Fe-microcline (KFeSi3O8) by r2SCANh => max. atomic moment 3.83 μB, μ0M 0.00 T, energy change from FM to the most stable non-FM ordering -6 meV per magnetic atom
BaFe2Al9 [P6/mmm, No. 191] by r2SCAN => max. atomic moment 1.19 μB, μ0M 0.00 T, magnitude of the spin polarisation of the Fermi-level density of states 0.00 %, energy change from FM to the most stable non-FM ordering -29 meV per magnetic atom
GdGe26Si26N [R3m] by r2SCAN (remark: the magnetic order is undecided) => max. atomic moment 6.93 μB, μ0M 0.07 T, magnitude of the spin polarisation of the Fermi-level density of states 52 %, energy change from FM to the most stable non-FM ordering -1 meV per magnetic atom
NiAs2O6 [P-31m, No. 162] by r2SCAN+U => max. atomic moment 1.75 μB, μ0M 0.00 T, energy change from FM to the most stable non-FM ordering -6 meV per magnetic atom [experimental value: ordered moment 2.11 μB (for Ni, neutron powder diffraction)]
TbCrSi [P4/nmm, No. 129] by PBEsol (remark: 4f moments left out) => max. atomic moment 1.69 μB, μ0M 0.00 T, magnitude of the spin polarisation of the Fermi-level density of states 0.00 %, energy change from FM to the most stable non-FM ordering -63 meV per magnetic atom
GdSc22AlTe12S24 [Pm] by r2SCAN+rVV10 (remark: the magnetic order is undecided) => max. atomic moment 6.95 μB, μ0M 0.05 T, energy change from FM to the most stable non-FM ordering 0.0 meV per magnetic atom
Ba3Cu2O6 [I4/mmm, No. 139] by r2SCAN => max. atomic moment 0.67 μB, μ0M 0.00 T, magnitude of the spin polarisation of the Fermi-level density of states 0.00 %, energy change from FM to the most stable non-FM ordering -30 meV per magnetic atom
CuMgTeSe3O10 [P1, No. 1] by r2SCAN+U+rVV10 => max. atomic moment 0.69 μB, μ0M 0.00 T, energy change from FM to the most stable non-FM ordering -5 meV per magnetic atom
Mn2Fe6N9H [R3m] by r2SCAN => max. atomic moment 3.15 μB, μ0M 0.00 T, magnitude of the spin polarisation of the Fermi-level density of states 0.00 %
La2YSi2 [P4/mbm, No. 127] by r2SCAN (remark: the magnetic order is undecided) => max. atomic moment 0.11 μB, μ0M 0.05 T, magnitude of the spin polarisation of the Fermi-level density of states 9 %, energy change from FM to the most stable non-FM ordering 3 meV per magnetic atom
Ni3RhPt2 [P2/m, No. 10] by r2SCAN => max. atomic moment 1.01 μB, μ0M 0.64 T, magnitude of the spin polarisation of the Fermi-level density of states 54 %, energy change from FM to the most stable non-FM ordering 23 meV per magnetic atom
Sc2WAl3 [Cmcm, No. 63] by r2SCAN (remark: the magnetic order is undecided) => max. atomic moment 0.22 μB, μ0M 0.10 T, magnitude of the spin polarisation of the Fermi-level density of states 8 %, energy change from FM to the most stable non-FM ordering 0.0 meV per magnetic atom
SrFe2OS2 [Pmmn, No. 59] by r2SCAN+rVV10 => max. atomic moment 2.91 μB, μ0M 0.00 T, energy change from FM to the most stable non-FM ordering -81 meV per magnetic atom [experimental value: ordered moment 3.3 μB (for Fe, 10 K, neutron powder diffraction)]
Hf7Ti2Hg6 [P-3c1, No. 165] by r2SCAN (remark: the magnetic order is undecided) => max. atomic moment 0.43 μB, μ0M 0.00 T, magnitude of the spin polarisation of the Fermi-level density of states 0.00 %, energy change from FM to the most stable non-FM ordering -2 meV per magnetic atom
Ni2VPb [Pmmn, No. 59] by r2SCAN => max. atomic moment 1.28 μB, μ0M 0.00 T, magnitude of the spin polarisation of the Fermi-level density of states 0.00 %, energy change from FM to the most stable non-FM ordering -41.3 meV per magnetic atom
Ti4Al2Po [P4/nmm] by r2SCAN => max. atomic moment 1.45 μB, μ0M 0.00 T, magnitude of the spin polarisation of the Fermi-level density of states 0.00 %, energy change from FM to the most stable non-FM ordering -148 meV per magnetic atom
VMoO5 [Pnma, No. 62] by r2SCAN => max. atomic moment 0.47 μB, μ0M 0.00 T, energy change from FM to the most stable non-FM ordering -2 meV per magnetic atom [experimental value: VMoO5 (P4/n): ordered moment 0.41 μB (for V, 2 K, neutron powder diffraction)]
Fe4Sb5Te3 [P1, No. 1] by r2SCAN => max. atomic moment 1.66 μB, μ0M 0.00 T, magnitude of the spin polarisation of the Fermi-level density of states 1 %
Ni27Bi15S16 [Pm, No. 6] by r2SCAN => max. atomic moment 1.08 μB, μ0M 0.00 T, magnitude of the spin polarisation of the Fermi-level density of states 0.00 %, energy change from FM to the most stable non-FM ordering -6 meV per magnetic atom
Hf2V3Si [P63/mmc, No. 194] by r2SCAN => max. atomic moment 1.26 μB, μ0M 0.13 T, magnitude of the spin polarisation of the Fermi-level density of states 19 %, energy change from FM to the most stable non-FM ordering -31 meV per magnetic atom
Mn2Ni3Ga [I4/mmm, No. 139] by r2SCAN => max. atomic moment 3.76 μB, μ0M 1.52 T, magnitude of the spin polarisation of the Fermi-level density of states 13 %, energy change from FM to the most stable non-FM ordering 19 meV per magnetic atom
lyonsite-type Li2Ni2Mo3O12 by r2SCAN+U => max. atomic moment 1.69 μB, μ0M 0.00 T, energy change from FM to the most stable non-FM ordering -5 meV per magnetic atom
Ta2PtS6 [P-3m1, No. 164] by r2SCAN (remark: the magnetic order is undecided) => max. atomic moment 0.34 μB, μ0M 0.09 T, magnitude of the spin polarisation of the Fermi-level density of states 68 %, energy change from FM to the most stable non-FM ordering 0.0 meV per magnetic atom
VFe3B4 [Pmmn, No. 59] by r2SCAN => max. atomic moment 2.03 μB, μ0M 0.00 T, magnitude of the spin polarisation of the Fermi-level density of states 0.00 %, energy change from FM to the most stable non-FM ordering -5 meV per magnetic atom
CrMn7Si2B3 [Pmmn, No. 59] by r2SCAN => max. atomic moment 3.14 μB, μ0M 0.92 T, magnitude of the spin polarisation of the Fermi-level density of states 44 %
Ca3PtO6 [R-3, No. 148] by r2SCAN => max. atomic moment 0.66 μB, μ0M 0.17 T, magnitude of the spin polarisation of the Fermi-level density of states 100 %, energy change from FM to the most stable non-FM ordering 19 meV per magnetic atom
Gd8Ta7ReO32 [C2, No. 5] by r2SCAN (remark: the magnetic order is undecided) => max. atomic moment 6.88 μB, μ0M 0.04 T, energy change from FM to the most stable non-FM ordering -2 meV per magnetic atom
ZnCrF7 [Imma] by r2SCAN+rVV10 (remark: the magnetic order is undecided) => max. atomic moment 0.85 μB, μ0M 0.10 T, energy change from FM to the most stable non-FM ordering 3 meV per magnetic atom
Ni3Ti5GeO15 [P21, No. 4] by r2SCAN+U => max. atomic moment 1.67 μB, μ0M 0.00 T, energy change from FM to the most stable non-FM ordering -2 meV per magnetic atom
NiIr [I41/amd, No. 141] by r2SCAN (remark: the magnetic order is undecided) => max. atomic moment 0.22 μB, μ0M 0.00 T, magnitude of the spin polarisation of the Fermi-level density of states 0.00 %, energy change from FM to the most stable non-FM ordering -1 meV per magnetic atom
Mn2Fe2BSb2 [I4/m] by r2SCAN => max. atomic moment 3.05 μB, μ0M 1.21 T, magnitude of the spin polarisation of the Fermi-level density of states 22 %, energy change from FM to the most stable non-FM ordering 28 meV per magnetic atom
Cs2Na [P-3m1] by r2SCAN+rVV10 => max. atomic moment 0.12 μB, μ0M 0.01 T, magnitude of the spin polarisation of the Fermi-level density of states 36 %, energy change from FM to the most stable non-FM ordering 50 meV per magnetic atom